DFT results

Formula, Space group, Method, Volume [Å³ per atom], measured
KCdAs, P63/mmc, r2SCAN+rVV10, 28.9, -
Lu2BaO4, Cmcm, DFT-r2SCAN, 15.0, -
Al13Ni7Ce3Ge6, R3m, DFT-r2SCAN, 17.0, -
Ba3Pb2Pa2O12, P4/mmm, DFT-r2SCAN, 16.9, -
NaOs2O6, Fm-3m, DFT-r2SCAN, 12.0, -
beryllium arsenide, P42/nmc, r2SCAN+rVV10, 14.7, -
FeMgF6, P42nm, DFT-r2SCAN, 12.2, -
cobalt trifluoride, Cmmm, DFT-HSE06, 13.8, CoF3 (R-3c): volume = 12.09 Å³/atom (diffraction)
monoclinic NdO2H, -, DFT-r2SCAN, 12.6, -
Ca(OH)2·5H2O, P1, r2SCAN+D3, 7.2, -
CuNaBr4, P-1, r2SCAN+rVV10, 27.5, -
Rb3Na2Ni2F12, R3m, r2SCAN+U, 15.1, -
Ti6BiSb, Pm-3, DFT-r2SCAN, 18.3, -
Tl5La3, Cmcm, DFT-PBE, 30.7, -
CsAgF5, Cmmm, DFT-r2SCAN, 18.0, -
Cr3Al2CuSe8, R3m, DFT-r2SCAN, 20.6, -
W2Rb3F9, R3m, r2SCAN+U, 17.4, -
åkermanite-type CoBa2Ge2O7, -, DFT-r2SCAN, 16.3, "volume = 16.32 Å³/atom (300 K, diffraction)"
Rb2SnAs2, Ibam, r2SCAN+rVV10, 35.9, volume = 36.15 Å³/atom (diffraction)
rhombohedral cesium lead fluoride, -, r2SCAN+rVV10, 21.5, volume = 21.84 Å³/atom (diffraction)
HgReV6, Pm-3, DFT-r2SCAN, 14.2, -
FeCrO4H2, P21, r2SCAN+U, 8.1, -
KBaNbO4, C2/m, DFT-r2SCAN, 18.5, -
molybdenum sulfide selenide, P3m1, optB86b-vdW, 19.2, -